DFT (PBEsol) gives K2LiCrH6 (#164) an elastic constant C44 of 3.61 GPa, a highest spin magnetic moment among all atomic sites of 2.844 Bohr magnetons, a MAE (positive for easy axis) of -0.009 meV per atom, a MAE density (easy axis if positive) of -0.104 MJ/m³, an orbital contribution to the magnetic moment of the most magnetic element of -0.014 Bohr magnetons and a ν (Hill average) of 0.257.
HSE06+D3(BJ) gives C3H6N8 (#2) an electron effective mass m* of 3.86 m_0.
HLE17 predicts that Ga2STe2 (Imm2) has a calculated band gap of 1.88 eV.
MACE-MPA-0 (machine-learned potential) predicts that Co4AgFe (#25) has a lowest zone-centre optic mode frequency (negative when imaginary) of 80.06 cm⁻¹.
MACE-MPA-0 (machine-learned potential) predicts that La2WO6 (#31) ((001) biaxial strain, ε = -1.5%) has a strain energy per atom of 4.431 meV per atom and an average of the two in-plane principal stresses (tension taken as positive) of -3.081 GPa.
DFT-LDA gives ordered ZrSe1.2Te0.8 (#164) (remark: doubtful: it includes the strain energy of another functional's geometry) an enthalpy of formation of -1.15 eV/atom.
r2SCAN meta-GGA gives ordered In0.875Ga0.125P0.625Sb0.375 (#160) ((0001) biaxial strain, ε = +1.5%) a lattice parameter a of 4.371 Å, a c-axis lattice parameter of 84.06 Å, a mass per unit volume of 4.991 g/cm3, a mean distance to the closest neighbouring atom of 2.582 Å, a minimum first-shell distance around Ga of 2.368 Å and a distance from Ga to its farthest first-shell neighbor of 2.671 Å.
TPSS gives Li5IrO4 (#12) a density of electronic states g(E) within roughly 0.2 eV on either side of the Fermi level of 0.349 states/eV per atom, a spin polarization near the Fermi level of -99.92 % and a highest spin magnetic moment among all atomic sites of 1.309 Bohr magnetons.
SevenNet-0 (machine-learned potential) gives Mo3Pt2 (#194) (remark: doubtful: the cell is unstable against strain in DFT) an elastic constant C11 of 194.7 GPa, an elastic constant C12 of 225.1 GPa, an elastic constant C13 of 184.1 GPa, an elastic constant C33 of 348.1 GPa and an elastic constant C44 of 72.22 GPa.
DFT (PBEsol) gives Bi2RuScO6 (#123) (cell parameters taken from Bi2RuFeO6) a density of electronic states g(E) within roughly 0.2 eV on either side of the Fermi level of 0.452 states/eV per atom.
TM gives ZrNbPt2Pd4 (#123) a density of electronic states g(E) within roughly 0.2 eV on either side of the Fermi level of 0.903 states/eV per atom.
r2SCAN meta-GGA predicts that tetragonal silver thiogallate (remark: doubtful: two programs disagree under PBEsol) has a calculated minimum direct energy gap of 1.541 eV. Experimentally, it has a band gap of 2.64 eV (optical absorption edge).
DFT (PBEsol) predicts that Li9NSe3 (#221) (remark: without LO-TO splitting) has a highest phonon wavenumber at q = 0 (without LO–TO splitting) of 546 cm⁻¹.
r2SCAN meta-GGA gives UCd2P2O10 (C2/m) a bulk modulus B of 75 GPa.
r2SCAN meta-GGA predicts that Sc2MnNi3 (#65) (+1.6% strain applied along the [001] axis) has a calculated band gap of 0.00 eV.
rev-vdW-DF2 predicts that FeGa (#221) (remark: without LO-TO splitting) has a highest phonon wavenumber at q = 0 (without LO–TO splitting) of 256 cm⁻¹.
DFT (PBEsol) predicts that LiCuZnHfS4 (P222) (+2% uniaxial strain along [010], other dimensions held) has an electron effective mass m* of 0.50 m_0.
r2SCAN meta-GGA predicts that CsNa2Au3Sb2 (#166) has a directionally averaged hole effective mass (harmonic mean) of 0.164 m_0 and a median energy of optical transitions of 2.267 eV.
PET-MAD-S 1.6 (machine-learned potential) predicts that Mg5ZnSSe5 (#146) has a V/N of 25.1 Å^3/atom.
SevenNet-0 (machine-learned potential) predicts that ordered In0.75Al0.25P0.5As0.5 (#8) has a V/N of 26.3 Å^3/atom.
DFT (PBEsol) predicts that Sc2Ge2Se7 (C2/m) has a calculated band gap of 0.00 eV.
HSE06 hybrid DFT gives manganese silicon telluride (Mn3Si2Te6) (#163) (pressure: 3 GPa) (remark: not the ground state) a calculated band gap of 0.00 eV.
DFT-LDA gives Ba2SrS3 (#164) an enthalpy of formation of -2.24 eV/atom.
PET-OMat-S (machine-learned potential) predicts that Mg2ZnAl (#99) has a V/N of 19.1 Å^3/atom.
PET-MAD-S 1.6 (machine-learned potential) gives In5BAlP7 (#160) an elastic constant C44 of 31.08 GPa, a ν (Hill average) of 0.314, an empirically estimated Vickers hardness of 4.676 GPa, a longitudinal acoustic velocity (polycrystalline average) of 5.164 km/s, a polycrystalline shear wave velocity of 2.688 km/s and an elastic-constant Debye temperature TD of 315.2 K.
r2SCAN meta-GGA predicts that Lu4PdPtAl2 (Pmm2) has an enthalpy of formation of -0.78 eV/atom.
MS-PBEl gives AgCu3Sn3 (I4mm) (remark: doubtful: it includes the strain energy of another functional's geometry) an enthalpy of formation of 0.07 eV/atom.
DFT (PBEsol) predicts that ordered CuI0.75Cl0.25 (#215) ((001) biaxial strain, ε = -0.5%) has a directionally averaged hole effective mass (harmonic mean) of 0.429 m_0, a strain energy per atom of 0.219 meV per atom and an average of the two in-plane principal stresses (tension taken as positive) of -0.225 GPa.
DFT-LDA gives UFe2Si2 (#139) (+2.25% biaxial strain in (001), no Poisson relaxation) a total magnetic moment per atom of 0.00 Bohr magnetons per atom.
r2SCAN+rVV10 gives V2FePt9 (P4/mmm) (remark: doubtful: it includes the strain energy of another functional's geometry) an enthalpy of formation of -0.45 eV/atom.
DFT (PBEsol) gives Zr6TiV3Ag2 (#63) (remark: not the ground state) a V/N of 18.4 Å^3/atom.
rVV10 gives FeOI (P2/c) a highest spin magnetic moment among all atomic sites of 3.426 Bohr magnetons.